- Bi1 Fe1 V1 (F-43m): r²SCAN mean atomic volume 17.0 A^3/atom
- HgZnSnSeS3 (P1): PET-OMAD-S (machine-learned potential) mean atomic volume 24.5 A^3/atom
- C3 Mo2 Ta2 (Cm): PET-OMat-S (machine-learned potential) mean atomic volume 11.9 A^3/atom
- wurtzite AlN (P63mc): MEAM (force field) mean atomic volume 10.4 A^3/atom; vs measured: volume = 10.43 Å³/atom (diffraction)